DFT results

crystal	symmetry	theory	V/N [Å^3/atom]	measured
CoCO3	R-3c	DFT-r2SCAN	9.2	volume = 9.37 Å³/atom (diffraction)
rhombohedral Ba2Hf7O16	No. 148	DFT-r2SCAN	12.9	-